Simulation summary

- O<sub>4</sub>SiZr [No. 44]: PET-OMat-S (machine-learned potential) volume 24.3 Å³ per atom; vs experiment: O4SiZr (I41/amd): volume 10.99 Å³/atom (diffraction)
- Fe2CoPt3Ni2 [Cmmm]: WC density of states within about 0.2 eV of the Fermi level 0.685 states/eV per atom, spin polarisation near the Fermi level -38.25 %, largest spin moment on one atom 2.989 μB